Calculated properties

Calculations on rhombohedral AuPd in No. 166 (4:4 superlattice) with LDA yield a density of states N(E) averaged over approximately E_F ± 0.4 eV of 0.865 states/eV per atom.
Calculations on trigonal Mo₂C (dimolybdenum carbide) in No. 164 with HSEsol yield a density of states N(E) averaged over approximately E_F ± 0.4 eV of 0.396 states/eV per atom, a modulus of rigidity (Hill average) of 179.1 GPa, an aggregate Young's modulus Y (VRH) of 452.6 GPa, an elastic constant C11 of 571.1 GPa, an elastic constant C12 of 154.8 GPa and an elastic constant C13 of 215.6 GPa. Measurements on Mo2C (Pbcn) find a shear modulus of 139 GPa (ultrasonic pulse-echo). Measurements on Mo2C (phase not stated) find a Young's modulus of 534 GPa.
With r²SCAN, we obtain for orthorhombic AlGaNiPt₂Ti in No. 25 (2:2 superlattice) a density of states N(E) averaged over approximately E_F ± 0.4 eV of 0.636 states/eV per atom.
Calculations on rhombohedral Ge₂Ta₃Ti₃ in No. 148 (2:2 superlattice) with PBEsol yield a density of states N(E) averaged over approximately E_F ± 0.4 eV of 1.197 states/eV per atom.
Calculations on orthorhombic PtSi₂Y in No. 63 with PBEsol yield a density of states N(E) averaged over approximately E_F ± 0.4 eV of 0.323 states/eV per atom.
With HSE12, we obtain for monoclinic CoFe₃NiPd in No. 6 a density of states N(E) averaged over approximately E_F ± 0.4 eV of 0.310 states/eV per atom, a spin polarization near the Fermi level of -43.64 % and a largest atomic spin magnetic moment of 3.410 μB.
With r²SCAN, we obtain for Ca4Cu3Ag3Ga2 in R-3m (2 + 2 superlattice) a density of states N(E) averaged over approximately E_F ± 0.4 eV of 0.458 states/eV per atom.
With PBEsol, we obtain for Nb2Ru4TiAl in P4/mmm (2 + 2 superlattice) (remark: doubtful: the average over energy may be far from the value at the Fermi level itself, and can even change the other way) a density of states N(E) averaged over approximately E_F ± 0.4 eV of 0.626 states/eV per atom.
Calculations on NaCl-type indium phosphide with r²SCAN yield a density of states N(E) averaged over approximately E_F ± 0.4 eV of 0.455 states/eV per atom, a modulus of rigidity (Hill average) of 41.39 GPa, an aggregate Young's modulus Y (VRH) of 106.8 GPa, an elastic constant C11 of 159.7 GPa, an elastic constant C12 of 47.02 GPa and an elastic constant C44 of 33.62 GPa. Experiment gives InP (F-43m) a shear modulus of 34 GPa and a Young's modulus of 89 GPa.
Calculations on orthorhombic C₂Ru in No. 59 with r²SCAN yield a density of states N(E) averaged over approximately E_F ± 0.4 eV of 0.537 states/eV per atom.
With LDA, we obtain for monoclinic CaIr₂O₆Sr in No. 12 (2:2 superlattice) a density of states N(E) averaged over approximately E_F ± 0.4 eV of 0.531 states/eV per atom and a largest atomic spin magnetic moment of 0.000 μB.
With rVV10, we obtain for hexagonal FeHf₆Se₂ in No. 189 a density of states N(E) averaged over approximately E_F ± 0.4 eV of 0.699 states/eV per atom.